Simulation summary

Formula, Space group, System, lab value, Method, Remark, Result
Ga4AlAsN6, #146, -, -, PET-OMat-S+D3(BJ) (machine-learned potential), -, volume per atom 11.9 A^3/atom
RbMg4Sb3, #123, under uniaxial strain of -0.5% in the [001] direction, -, r2SCAN, -, average electron effective mass 0.37 mₑ
Fe5PdPt6, Immm, -, -, SevenNet-l3i5 (machine-learned potential), -, bulk modulus B 208 GPa
C9H11NO3, #1, -, -, HSE06+D3, -, calculated lowest direct band-gap energy E_dir 4.724 eV
ordered Mg0.4Hg0.6S, #119, -, -, PBEsol, -, strong optical absorption onset E_onset at 10 μm⁻¹ 2.189 eV; R(589 nm) 25.09 %; real part of the complex refractive index at 589 nm 2.944; extinction coefficient at 589 nm 0.407; real part of the complex refractive index at 193 nm 2.305; extinction coefficient at 193 nm 1.874
SrCd2Cl6, #12, -, -, HSE06, doubtful: the result may have an error that comes from the set-up or the analysis, mean first-shell distance ⟨R⟩ for the Cl site 2.874 angstrom
Y3LuC3, #9, -, -, r²SCAN+SOC, doubtful: it includes the strain energy of another functional's geometry, E_f -0.48 eV/atom
Fe2In3, #164, -, -, PBEsol, -, calculated energy gap 0.00 eV
In6N4PAs, #156, -, -, SevenNet-0 (machine-learned potential), without LO-TO splitting, ω_max(Γ) 482 1/cm
TiGaO3, R3c, -, -, PBEsol, -, average DOS within approximately ±0.2 eV of the Fermi level 0.567 states/eV per atom; spin polarization ratio near the Fermi energy 96.58 %; maximum site-projected spin moment 0.842 Bohr magnetons
Ba5Sn, #123, in the Ba5Ga lattice, -, PBEsol, doubtful, average DOS within approximately ±0.2 eV of the Fermi level 1.399 states/eV per atom
C7H10N2O2, #2, -, volume = 9.08 Å³/atom (diffraction), PET-MAD-S 1.6+D3(BJ) (machine-learned potential), -, volume per atom 8.3 A^3/atom